Simulation summary

According to PET-MAD-S 1.6 (machine-learned potential), La2AlTe (No. 63) has a V/N of 32.0 Å³/atom. According to BEEF-vdW, Nb2AlC (No. 8) has a V/N of 14.6 Å³/atom. At the DFT (r2SCAN) level, Be3ZnS3Se (No. 160) shows a V/N of 16.4 Å³/atom. According to DFT-PBEsol, GaAl2P3 (No. 31) has a V/N of 20.4 Å³/atom. According to AM05, Sc2ZnO4 (No. 160) has a V/N of 12.2 Å³/atom. At the DFT-PBEsol level, SrAg5 (F-43m) (at 0.5 GPa) shows a V/N of 19.9 Å³/atom. In experiments on SrAg5 (P6/mmm) at ambient pressure, the volume is 21.47 Å³/atom (diffraction). According to DFT-PBEsol, A-type Y2O3 (P-3m1) (+0.8% biaxial strain in the (0001) plane) has a V/N of 13.3 Å³/atom. Experimentally, unstrained Y2O3 (Ia-3) has a volume of 14.91 Å³/atom (diffraction). According to PET-OMAD-S (machine-learned potential), Nb4W3Mo2 (No. 164) has a V/N of 16.4 Å³/atom.